DFT results

NTiW (space group No. 156) was studied in GGA-PBEsol (remark: without LO-TO splitting), where its maximum zone-center phonon frequency (no LO-TO splitting) equals 612 cm^-1.

Within GGA-PBEsol, rhombohedral barium titanium oxide (remark: without LO-TO splitting) is found to have a maximum zone-center phonon frequency (no LO-TO splitting) of 513 cm^-1. In experiments on it, the highest zone-centre phonon is 522 cm⁻¹ (single crystal, Raman scattering).

alpha-elemental tin (space group No. 227) (-2% uniaxial strain along [111]) was studied in GGA-PBEsol (remark: without LO-TO splitting), where its maximum zone-center phonon frequency (no LO-TO splitting) equals 186 cm^-1. In the lab, Sn (alpha (diamond cubic), Fd-3m) shows a highest zone-centre phonon of 196.7 cm⁻¹ (film, 300 K, Raman mapping).

cubic diamond (carbon) was studied in r²SCAN (remark: without LO-TO splitting), where its maximum zone-center phonon frequency (no LO-TO splitting) equals 1325 cm^-1. Experimentally, it has a highest zone-centre phonon of 1332.3 cm⁻¹ (diamond, triply degenerate, only first-order mode, Raman).

SiC (space group P3m1) was studied in GGA-PBEsol (remark: without LO-TO splitting), where its maximum zone-center phonon frequency (no LO-TO splitting) equals 915 cm^-1. As measured, SiC (3C (zinc blende), F-43m) has a highest zone-centre phonon of 797.5 cm⁻¹ (292 K, FTIR reflectance).

zinc telluride (ZnTe) (space group No. 216) (+0.8% biaxial strain in the (001) plane) was studied in revPBE (remark: without LO-TO splitting), where its maximum zone-center phonon frequency (no LO-TO splitting) equals 159 cm^-1. Experiment gives unstrained ZnTe (F-43m) a highest zone-centre phonon of 176.8 cm⁻¹ (inelastic neutron scattering at room temperature).

Within DFT-LDA, D022 titanium trialuminide (space group No. 139) (-0.75% biaxial strain in the (001) plane) (remark: without LO-TO splitting) is found to have a maximum zone-center phonon frequency (no LO-TO splitting) of 365 cm^-1.

antifluorite dirubidium oxide (space group No. 225) was studied in GGA-PBEsol (remark: without LO-TO splitting), where its maximum zone-center phonon frequency (no LO-TO splitting) equals 174 cm^-1.